When Cu2HgPbSe2Te2 in C2, monoclinic is calculated with r2SCAN, the lattice parameter along the a axis is 13.59 angstrom, the cell parameter along the b axis is 6.099 angstrom, the cell length c is 6.098 angstrom, the ρ is 6.963 g/cm³, the mean nearest-neighbour distance is 2.535 angstrom and the ∠(a, c) of the conventional cell is 116.5 degrees. When Hf6PtAl2 in P-62m, hexagonal ([1-100] axis strained uniaxially by +1.6%) is calculated with SevenNet-l3i5 (machine-learned potential), the energy relative to the unstrained structure is 1.219 meV/atom and the stress along the uniaxial loading direction (positive for tension) is 1.220 GPa. We ran PBEsol on Rh4Pt in R-3m, rhombohedral (at the lattice parameters of Rh4Ni) and found that its mean nearest-neighbour distance is 2.602 angstrom and its mean distance between the platinum site and the 12 closest atoms is 2.660 angstrom. When C16H6S6 in C2/c, monoclinic (external pressure of 2 GPa) is calculated with r²SCAN+D3(BJ), the harmonic average of the effective mass of holes over crystal directions is 1.018 m₀. We ran r²SCAN-L on FeMnCo2Ni8 in P-31m, trigonal and found that its total magnetic moment per atom is 1.2 μB per atom. When Pb3HgZn3S7 in R3m, rhombohedral is calculated with PBEsol, the volume per atom is 26 Å3/atom. We ran LDA on VRh3 in Pm-3m (+0.8% biaxial strain in the (001) plane) (remark: doubtful: the average over energy may be far from the value at the Fermi level itself, and can even change the other way) and found that its N(E) within ~0.2 eV of EF is 0.622 states/eV per atom. We ran r2SCAN on Nb3Ir in Pm-3n (+2.4% biaxial strain in the (111) plane) and found that its N(E) within ~0.2 eV of EF is 0.610 states/eV per atom, its energy relative to the unstrained structure is 19.38 meV/atom and its average in-plane normal stress (+ tensile, − compressive) is 7.655 GPa. When Cd3MgS2Se2 in Cmmm is calculated with SOGGA11, the volume per atom is 21 Å3/atom. When CoSnO3 in R-3 (-2% uniaxial strain along [0001]) is calculated with HSE06, the largest atomic spin magnetic moment is 2.733 μ_B, the energy relative to the unstrained structure is 2.855 meV/atom and the stress along the uniaxial loading direction (positive for tension) is -3.760 GPa. When Ba2NiPdO6 in R3, rhombohedral is calculated with HSE06, the computed VBM–CBM gap is 2.4 eV. We ran SevenNet-l3i5 (machine-learned potential) on Sn3CuPd2 in R-3c and found that its lowest zone-center optical phonon frequency (negative if imaginary) is 32.73 1/cm. When CsK2Ag3C6 in C2/m, monoclinic is calculated with optB88-vdW (remark: doubtful: it includes the strain energy of another functional's geometry), the formation energy from the elements is 0.3 eV per atom. When RuSi0.5Ge0.5 (alloy, P213) is measured, the band gap is 0.2 eV (electrical transport). When Ru2GeSi in P21, monoclinic is calculated with vdW-DF3-opt1 (remark: doubtful: the gap is so narrow that the bands may be crossed or inverted), the computed VBM–CBM gap is 0.1 eV. We ran PET-MAD-S 1.6 (machine-learned potential) on BaZrP2 in R-3m, rhombohedral (remark: without LO-TO splitting) and found that its highest phonon wavenumber at q = 0 (without LO–TO splitting) is 315 1/cm. We ran r2SCAN on BaCaHg2Bi4 in Imma (remark: doubtful) and found that its N(E) within ~0.4 eV of EF is 0.415 states/eV per atom.